Computed values

Q: What does DFT-r2SCAN give for MnSn2 in I4/mcm?
A: The mean atomic volume is 21.1 Å^3/atom.
Experiment gives MnSn2 (I4/mcm) a volume of 19.94 Å³/atom (157 K, diffraction).

Q: What does DFT-PBEsol give for Al1 O6 Sc3 in Cmc21, #36 (temperature: 300)?
A: The κL along the c axis at 300 K from the phonon BTE with PBEsol is 5.72 W/(m K).

Q: What does phonons alone in r²SCAN, at 300 K give for B1 La1 Pt2 in P6222, #180?
A: The r2SCAN electron mean free path at 300 K is 6.3 nm.

Q: What does DD-r²SCANH with spin-orbit coupling give for NiAs-type MgTe in P63/mmc?
A: The DD-r2SCANH minimum direct gap minus fundamental gap is 1.43 eV.

Q: What does DFT-r2SCAN give for Al1 Fe6 Ge1(112) surface in P4/mmm, #123?
A: The work function Φ is 4.69 eV.

Task: estimate the perturbation theory (r²SCAN) result for Cd1 Cu2 S4 Si1 in Pmn21, #31 (temperature: 300, bands: hse06, carriers: holes, doping: 19).
Answer: electronic relative permittivity εel provided to AMSET 6.7

Q: What does DFT-r2SCAN give for B4 Mn3 Mo1 W2 in Amm2, #38?
A: The largest atomic magnetic moment is 2.44 μB, the spontaneous magnetization is 0.00 T, the spin polarization ratio at the Fermi energy (absolute value) is 0.00 % and the energy of the lowest non-ferromagnetic order relative to the ferromagnetic state is -5 meV per magnetic atom.

Q: What does perturbation theory (r²SCAN) give for O4 Pb1 Zr1 in I41/a, #88?
A: The electronic relative permittivity εel provided to AMSET is 6.1.

Q: What does DFT-r2SCAN give for O6 V1 Y3 in Ibca, #73 (remark: the magnetic order is undecided)?
A: The largest atomic magnetic moment is 1.58 μB, the spontaneous magnetization is 0.17 T and the energy of the lowest non-ferromagnetic order relative to the ferromagnetic state is 0.0 meV per magnetic atom.

Q: What does DFT-r2SCAN give for Cu4 Ge4 Sc3 in Immm, #71?
A: The ρ is 6.52 g cm⁻³, the decomposition energy (negative if stable) is -35 meV per atom, the cohesive energy of the solid is 4.54 eV per atom and the Fermi-level density of states is 0.20 per eV per atom.

Q: What does Boltzmann equation in r²SCAN give for Ba1 Rh2 Si9 in C2/c, #15?
A: The off-diagonal fraction κOD/κL at 300 K (BTE, r2SCAN) is 3.42 %, the ratio of largest to smallest principal lattice thermal conductivity at 300 K from the phonon Boltzmann equation at the r²SCAN level is 1.91, the worst-direction phonon thermal conductivity kph at 300 K (Boltzmann transport, r2SCAN) is 3.78 W/(m K), the ⟨Γ/ω⟩ (phonon BTE, r2SCAN, 300 K) is 0.83 % and the average κL (r2SCAN, 300 K) is 5.8 W/(m K).

Q: What does DFT-r2SCAN give for ordered Ta0.5Nb0.5O2 in I41md, #109?
A: The ion-clamped dielectric constant (r²SCAN) is 11.51.